| formula | symmetry | system | experiment | functional | remark | result |
|---|---|---|---|---|---|---|
| monoclinic hafnium oxide | P2$_{1}$/c, monoclinic | As replacing O (3-fold site), 1-in-16 replacement | - | r2SCAN | - | net spin moment of the cell 1 μB; largest spin moment on one atom 0.415 μB |
| BaScSi | P4/nmm, tetragonal | (100) surface, film 9.5 angstroms in thickness | - | PBEsol | - | work function 2.91 eV |
| Ir$_{2}$RhCo$_{3}$ | P3m1, trigonal | (11-20) surface, film 5.3 angstroms in thickness | - | vdW-DF-C09 | - | work function 4.64 eV |
| 2H beta-gallium selenide | - | Ge replacing Se, 1-in-16 replacement | undoped GaSe (P63/mmc): band gap 2.0 eV | r2SCAN+rVV10 | doubtful | calculated widest gap near the Fermi level 0.413 eV |
| ZrTi$_{2}$Nb$_{6}$ | C2/m, monoclinic | (010) surface, film 9.2 angstroms in thickness | - | HSE06 | - | calculated band gap 0.00 eV |
| rock-salt zirconium nitride | - | Sb replacing Zr, 1-in-16 replacement | - | r2SCAN | - | substitution energy 7.26 eV |
| Rh$_{2}$Ni$_{3}$ | - | slab model of the (0001) surface, parent-cubic {111} orientation, thickness of about 10 Å, with replacement of the outermost nickel by platinum | - | PBEsol+DMFT | - | largest lasting moment of a d shell in the paramagnet 0.203 μB; largest instantaneous moment of a d shell 1.293 μB; mass enhancement of the quasiparticles 1.252 |
| NbVC | P3m1, trigonal | S replacing C (next to 6 V), 1-in-12 replacement | - | HSE06 | - | density of states within about 0.4 eV of the Fermi level 0.354 states/eV per atom |